crystal  space group  case  functional  remark  result  measured
WMoO4  P-6m2  +1% uniaxial strain along [1-100]  LDA  -  softest optical mode frequency at q = 0 (negative if unstable) 31.71 1/cm  -
InScN2  Pm  -  PET-OMat-S (machine-learned potential)  -  Hill-averaged shear modulus GH 100.8 GPa; aggregate Young's modulus Y (VRH) 254.2 GPa  -
In4GeO8  C2/m  -  MACE-MPA-0 (machine-learned potential)  -  softest optical mode frequency at q = 0 (negative if unstable) -49.65 1/cm  -
Ti2ZrTaN4  C2/m  -  SevenNet-l3i5 (machine-learned potential)  without LO-TO splitting  highest-frequency Γ mode without LO–TO splitting 572 1/cm  -
PtSnS2Se2  P3m1  -  rVV10  -  formation enthalpy -0.38 eV/atom  -
Ti3Pb2BaO9  Cmmm  -  revPBE  -  orientationally averaged effective hole mass (harmonic average) 0.670 mₑ  -
Zr2CaSrO6  P4/mmm  -  MACE-MPA-0 (machine-learned potential)  -  average volume per atom 14.6 Å^3/atom  -
MgLiRbF4  P4/mmm  at 2 GPa  WC  doubtful  orientationally averaged effective hole mass (harmonic average) 3.549 mₑ  -
LaLuO3  P3m1  +0.5% biaxial strain in the (0001) plane  PBE  -  a 3.804 Å; c 17.85 Å; ρ 8.058 g/cm³; mean nearest-neighbour distance 2.333 Å; minimum first-shell distance around O 2.181 Å; longest O–neighbour distance in the first coordination sphere 3.151 Å  -
SnO2  I-42d  -  PBE  -  average volume per atom 21.5 Å^3/atom  SnO2 (P42/mnm): volume = 11.92 Å³/atom (diffraction)
MnV3NbTa  R3m  +2% biaxial strain in the (0001) plane  WC  -  density of states N(E) averaged over approximately EF ± 0.2 eV 0.539 states/eV per atom  -
InSc2Y3N6  P2/m  +1.5% uniaxial strain along [100]  PBEsol  -  computed band gap 0.53 eV  -
Au7Pd  Cmmm  -3% uniaxial strain along [100]  PET-OMAD-S (machine-learned potential)  -  energy relative to the unstrained structure 4.607 meV atom⁻¹; tension-positive uniaxial stress -3.267 GPa  -
Ti2N2O  Cmc2_1  -  MACE-MPA-0 (machine-learned potential)  -  average volume per atom 16.9 Å^3/atom  -
In3PAs2  I-4m2  -  GFN1-xTB (tight binding)  -  average volume per atom 27.5 Å^3/atom  -
Zn2Cd2S3Se  P3m1  +1.5% biaxial strain in the (0001) plane, other dimensions held  PBEsol  -  energy relative to the unstrained structure 4.398 meV atom⁻¹; average of the two in-plane principal stresses (tension taken as positive) 2.010 GPa  -
CuCsCl3  C222_1  -  MACE-MPA-0 (machine-learned potential)  -  average volume per atom 30.1 Å^3/atom  CuCsCl3 (P6122): volume = 26.94 Å³/atom (diffraction)
ZrMg  P-6m2  -  PBE  -  softest optical mode frequency at q = 0 (negative if unstable) 108.7 1/cm  -
Cu3TeS3Cl  R3m  +3% biaxial strain in the (0001) plane  WC  -  computed lowest direct band-gap energy E_dir 0.801 eV  -
GaPb2SbO6  P4/mmm  -  vdW-DF-cx  doubtful: it includes the strain energy of another functional's geometry  formation enthalpy -1.40 eV/atom  -
ZnCd3Se4  P-43m  -  PBE  -  average volume per atom 28.1 Å^3/atom  -
WSiC2  P3m1  -  TPSS  doubtful: it includes the strain energy of another functional's geometry  formation enthalpy 0.17 eV/atom  -
ZnBa3P2O  P4/mmm  -  PBE  -  computed lowest direct band-gap energy E_dir 0.642 eV  -
Al9Gd2Ca3  R3m  -  PBE+U  -  largest on-site spin moment 7.070 μB  -